Cs2CdGeTe4 (space group C2/c) by r2SCAN+rVV10 -> V/N 41 A^3/atom
Gd5 O12 Sc3 (space group P-1, no. 2) by DFT (r2SCAN) -> V/N 13 A^3/atom
ZnAlON (space group Pmc21) by hybrid DFT (HSE06) -> V/N 11 A^3/atom
Bi1 Cs1 Ge1 (space group C222_1, no. 20) by r2SCANh -> V/N 41 A^3/atom
OI-TiO2 (space group Pbca) by DFT (r2SCAN) -> V/N 9 A^3/atom [experiment: volume 10.72 Å³/atom (diffraction)]
cubic PbZrO3 by r2SCANh -> V/N 14 A^3/atom [experiment: PbZrO3 (Pbam): volume 14.25 Å³/atom (300 K, diffraction)]
Ba1 S3 Sn1 Sr1 (space group P3m1, no. 156) by r2SCAN+rVV10 -> V/N 28 A^3/atom
Li3 N2 Y1 (space group Ia-3, no. 206) by DFT (r2SCAN) -> V/N 12 A^3/atom
ScZnGaGe (space group Pmmm) by DFT (r2SCAN) -> V/N 17 A^3/atom
Hf1 O3 Pb1 (space group R-3, no. 148) by DFT (r2SCAN) -> V/N 17 A^3/atom [experiment: Hf1 O3 Pb1 (Pbam): volume 14.12 Å³/atom (diffraction)]
Ge1 Sn3 (space group P2/c, no. 13) by DFT (r2SCAN) -> V/N 33 A^3/atom
N10 Sc9 Zn1 (space group P-3m1, no. 164) by DFT (r2SCAN) -> V/N 12 A^3/atom
As2 Ca1 Cu4 (space group R-3m, no. 166) by DFT (r2SCAN) -> V/N 16 A^3/atom
Be1 Ca1 Si1 (space group P-6m2, no. 187) by r2SCAN+rVV10 -> V/N 19 A^3/atom
C3 Nb4 O2 (space group Cm, no. 8) by DFT (r2SCAN) -> V/N 12 A^3/atom
Ga1 Mg5 Tl2 (space group I4/mcm, no. 140) by DFT (r2SCAN) -> V/N 22 A^3/atom